Calculated properties

formula & symmetry & system & method & remark & volume [Å³ per atom] & measured \\
\hline
BaSr2Ti3O9 & P4/mmm & +3% isotropic strain within the (100) plane & LDA+U & - & 12 & - \\
Sc8Ge4TeSe3 & R-3m & - & r2SCAN+SOC & - & 22 & - \\
Ni5In2 & Cccm & +3% isotropic strain within the (001) plane & r2SCAN+rVV10 & - & 14 & - \\
GeSi5 & C222 & - & DFT-PBEsol & - & 20 & - \\
CV2 & P-3m1 & - & PET-OMAD-S (machine-learned potential) & - & 11 & CV2 (Pbcn): volume = 10.99 Å³/atom (diffraction) \\
ScCr2Ge2 & I4/mmm & - & HSEsol & - & 17 & - \\
RbKSrCr2O8 & R3m & - & SevenNet-0 (machine-learned potential) & - & 16 & - \\
CuSiS2Se & C2/m & +2.4% isotropic strain within the (001) plane & rev-vdW-DF2 & - & 21 & - \\
YFeIrSi2 & I-4m2 & +2% isotropic strain within the (001) plane & r2SCAN+rVV10 & - & 16 & - \\
VAg3 & Pm-3m & - & DFT-r2SCAN & - & 17 & - \\
MgSn5Te6 & C2/m & - & DFT-PBEsol & - & 30 & - \\
CrMoO6 & P4/mmm & - & SevenNet-l3i5 (machine-learned potential) & - & 14 & - \\
C18H10F3NO6S4 & P-1 & P = 1 GPa & HSE06+D3(BJ) & doubtful: the cell isn't fully relaxed & 11 & C18H10F3NO6S4 (P-1) at ambient pressure: volume = 11.74 Å³/atom (300 K, diffraction) \\
C34H44 & P-1 & P = 4.5 GPa & r2SCAN+rVV10 & - & 7 & C34H44 (P-1) at ambient pressure: volume = 8.63 Å³/atom (223 K, diffraction) \\
Cs4RbKBi2 & P-6m2 & - & DFT-PBEsol & - & 52 & - \\
Pb5Hf3Ti2O15 & R3m & P = 15 GPa & DFT-PBEsol & - & 12 & - \\
MnFeCo2Ni4 & Pmm2 & -1.5% biaxial strain in the (001) plane & DFT-r2SCAN & - & 11 & - \\
In5AlN4P2 & P3m1 & - & PET-OMAD-S (machine-learned potential) & - & 17 & - \\
Pd3Ni13 & P-6m2 & P = 2.5 GPa & DFT-PBEsol & - & 11 & - \\
Ni2SiO4 spinel & - & uniaxial strain ε = -1% along [111] & rigid-ion Morse (force field) & - & 9 & unstrained Ni2SiO4 (Fd-3m): volume = 9.30 Å³/atom (296 K, diffraction) \\
C6H7IO3 & P1 & - & HSE06+D3 & - & 11 & - \\
TiIrO3 & R-3m & - & PET-OMat-S (machine-learned potential) & - & 11 & - \\
AuInSb & I4mm & - & MACE-MPA-0 (machine-learned potential) & - & 24 & - \\
Na2LiVH6 & Fm-3m & - & DFT-PBEsol & - & 10 & - \\
TiIrCuIn & F-43m & +1.6% isotropic strain within the (111) plane & DFT (LDA) & - & 15 & - \\
beta-Cr2N & - & uniaxial strain ε = +1% along [1-100] & r2SCAN-L & - & 10 & unstrained Cr2N (P-31m): volume = 9.97 Å³/atom (diffraction) \\
Sc4In3N7 & I4/mmm & P = 3 GPa & PET-OMAD-S (machine-learned potential) & - & 12 & - \\
HgSnSeTe & P6_3mc & P = 1.5 GPa & r2SCAN+rVV10 & - & 31 & - \\
Hf2NbVN4 & Cm & - & PET-MAD-S 1.6 (machine-learned potential) & - & 11 & - \\
Zr2TaVGe2 & Immm & - & AM05 & - & 17 & - \\
CrFePt6 & P4/mmm & - & DFT-PBEsol & - & 14 & - \\
NaLiV2Se3S & C2/m & -1.5% isotropic strain within the (001) plane & DFT-HSE06 & - & 17 & - \\